We ran PBEsol on Li2TaSbO6 (space group R-3) and found that its E_form is -2.28 eV/atom. When a (001) slab of rutile (titanium dioxide) (thickness t = 5.8 Å) is calculated with PBEsol, the electron affinity (EA) is 3.99 eV. Experiment gives TiO2 (rutile, P42/mnm) an electron affinity of 3.9 eV (approximate). When the (001) surface of Pt (space group Fm-3m) (7.8 Å film) is calculated with LDA, the work function φ is 5.99 eV. In the lab, Pt (Fm-3m) shows a work function of 5.7 eV. We ran HSE06 on the (001) surface of SiSn (space group Pmma) (6.1 Å film, hydrogen-capped) and found that its ionisation energy is 5.41 eV. We ran vdW-DF-cx on spinel Cu2GeO4 (space group I41/amd) and found that its E_form is -0.96 eV/atom. We ran GFN1-xTB (tight binding) on B₆N₃As₂P (space group P31m) and found that its electron effective mass is 0.56 m_0. When Ge incorporated on the P sublattice (Ge_{P}) in Ga₃AlP₄ (space group P4̄2m) (+2.4% biaxial strain in the (001) plane, 1/16 doping) is calculated with RPBE, the calculated max. energy gap near E_F is 1.197 eV and the calculated gap between the highest occupied and lowest unoccupied levels is 0.000 eV. When W substituting for Ti in Ti2CrN3 (space group P-3m1) (12.5% W) is calculated with r²SCAN, the density of states within about 0.4 eV of the Fermi energy is 0.297 states/eV per atom, the electron spin polarization in an energy window around E_F is -8.15 %, the net spin magnetisation per cell is 11.02 Bohr magnetons and the largest atomic spin magnetic moment is 2.731 Bohr magnetons. When B incorporated on the C sublattice (B_{C}) in SnZnLu₆C₂ (space group P4/mmm) (substituted fraction x = 1/6) is calculated with PBEsol, the lattice parameter a is 4.700 Å, the c-axis lattice parameter is 9.447 Å, the average nearest-neighbor distance at the 6-coordinate dopant site is 2.387 Å and the change in cell volume per atom is 1.394 %. When a sheet of boron phosphide (space group P6₃/mmc) (N = 3 layers) is calculated with rVV10, the electron affinity (EA) is 4.91 eV. When NiAs-type PtBi (space group P63/mmc) is calculated with LDA, the volume is 22.3 A^3/atom. As measured, PtBi (P63/mmc) has a volume of 22.13 Å³/atom (diffraction). We ran PBEsol on the (010) surface of RhCo (space group Amm2) (3.7 Å film) and found that its average nearest-neighbor distance is 2.400 Å, its film thickness t from the outermost nuclear positions is 2.178 Å and its shortest interatomic distance d_min is 2.319 Å. We ran LDA on a sheet of MoPI (space group P63mc) (3 layers) (remark: doubtful) and found that its work function φ is 5.34 eV. We ran GFN1-xTB (tight binding) on germanium (space group Ia3̄) and found that its density of states within about 0.4 eV of the Fermi energy is 0.256 states/eV per atom. We ran MACE-MPA-0 (machine-learned potential) on MoCrN₂ (space group P3m1) and found that its E_form is -0.43 eV/atom. We ran revPBE+D3(BJ) on S incorporated on the O sublattice (S_{O}) (site 4 of 4) in Zn₂MgO₃ (space group Pmm2) (substituted fraction x = 1/24) (remark: doubtful: it includes the strain energy of another functional's geometry) and found that its substitution energy is 2.25 eV. We ran PBE on wurtzite aluminum nitride (space group P6₃mc) and found that its volume is 10.7 A^3/atom. Measurements on it find a volume of 10.43 Å³/atom (diffraction). When a (010) slab of Ge₂SeTe (space group Cm) (thickness t = 8.1 Å) is calculated with CHGNet 0.3.0 (machine-learned potential), the E_surf is 0.13 J/m2. We ran PBEsol on a neutral vacant W site (Va_{W}) in MoWO₆ (space group P4/n) (32-atom supercell) and found that its average outward breathing displacement of the defect's nearest neighbours is -0.421 Å and its largest displacement magnitude among host-lattice atoms is 1.784 Å. We ran r2SCAN+D3(BJ) on a sheet of SnSSe (space group P3m1) (1 layer) (remark: doubtful) and found that its ionisation energy is 6.31 eV. When a neutral Zn vacancy in ScTaReZn (space group F-43m) (32-atom cell, from the pure elements) is calculated with PBEsol, the defect formation energy is 1.56 eV. When Pb₂Si₃Ge₅ (space group I4̄m2) is calculated with PBEsol, the lattice parameter a is 4.101 Å and the c-axis lattice parameter is 29.60 Å. We ran r²SCAN on a (001) slab of VTi₄CN₄ (space group Immm) (thickness t = 7.4 Å) and found that its work function φ is 3.19 eV. When a neutral Fe-on-Pd antisite (Fe_{Pd}) (next to 2 Fe, 2 Mn, 6 Ni and 2 Pd) in Ni₆Pd₃Fe₂Mn (space group Pm) (24-atom supercell) is calculated with r²SCAN, the density of states within about 0.4 eV of the Fermi energy is 0.548 states/eV per atom, the electron spin polarization in an energy window around E_F is -47.38 %, the net spin magnetisation per cell is 33.27 Bohr magnetons and the largest atomic spin magnetic moment is 3.728 Bohr magnetons. We ran PBEsol on a neutral Ge-on-Pd antisite (Ge_{Pd}) (site 5 of 5) in Pd₅PtGeSi₂ (space group P1) (27-atom supercell) and found that its density of states within about 0.4 eV of the Fermi energy is 0.243 states/eV per atom. When Li2LuBiS4 (space group C2/m) is calculated with PET-MAD-S 1.6 (machine-learned potential), the VRH shear modulus G is 29.48 GPa, the E_Hill is 73.21 GPa, the polycrystalline Poisson's ratio ν (Hill average) is 0.242, the polycrystalline longitudinal sound velocity is 4.021 km/s, the aggregate shear-wave velocity V_S is 2.347 km/s and the Debye temperature from elastic constants is 283.6 K. We ran PBE on ZrHf₃N₄ (space group Pm3̄m) and found that its density of states within about 0.4 eV of the Fermi energy is 0.313 states/eV per atom, its VRH shear modulus G is 157.8 GPa, its E_Hill is 395.3 GPa, its second-order elastic constant C11 is 586.9 GPa, its second-order elastic constant C12 is 106.1 GPa and its second-order elastic constant C44 is 118.3 GPa. When Ag₂Ru (space group Fm3̄m) is calculated with PBE, the lattice parameter a is 6.224 Å, the crystallographic density D_x is 8.727 g/cm^3, the average nearest-neighbor distance is 2.695 Å and the shortest interatomic distance d_min is 2.695 Å. When a (010) slab of Mo₂TaTi (space group Imm2) (thickness t = 6.7 Å) is calculated with PBEsol, the work function φ is 4.68 eV. When Ge incorporated on the Si sublattice (Ge_{Si}) in tetragonal tungsten disilicide (space group I4/mmm) (substituted fraction x = 1/18) is calculated with PBE, the lattice parameter a is 3.235 Å, the c-axis lattice parameter is 7.884 Å, the average nearest-neighbor distance at the 10-coordinate dopant site is 2.659 Å and the change in cell volume per atom is 0.697 %. When a neutral F vacancy (1-fold site) in Rb4GaVF12 (space group P-3m1) (36-atom cell) is calculated with PBEsol, the average outward breathing displacement of the defect's nearest neighbours is 0.162 Å and the largest displacement magnitude among host-lattice atoms is 0.781 Å. We ran r2SCAN+SOC on a (100) slab of LaBC (space group I4mm) (thickness t = 9.9 Å) and found that its ionisation energy is 2.40 eV.